DFT results

formula & symmetry & functional & bulk modulus [GPa] & expt. \\
\hline
InGaB2Sb4 & Amm2, no. 38 & PBEsol & 66 & - \\
Rh3PtGa2 & P-3m1 & PBEsol & 231 & - \\
CsRbKSb & F-43m, no. 216 & r2SCAN & 14 & - \\
Y2AgGe & Amm2, no. 38 & MACE-MPA-0 (machine-learned potential) & 62 & - \\
InP & P-6m2 & PBEsol & 74 & InP (F-43m): bulk modulus = 71 GPa (from measured elastic constants) \\
In5AlP6 & P3m1, no. 156 & PET-MAD-S 1.6 (machine-learned potential) & 67 & - \\
Ta3TiCN3 & Pm & PBEsol & 320 & - \\
Ta4C & I4_1/amd, no. 141 & PET-OMAD-S (machine-learned potential) & 238 & - \\
CaIn3Pd4 & Im-3m & LDA & 126 & - \\
Ti4As4TeSe3 & C2, no. 5 & PET-MAD-S 1.6 (machine-learned potential) & 93 & - \\
KNaSbH & P3m1, no. 156 & HISS & 14 & - \\
NaGaSi & P4/nmm & PET-OMAD-S (machine-learned potential) & 36 & - \\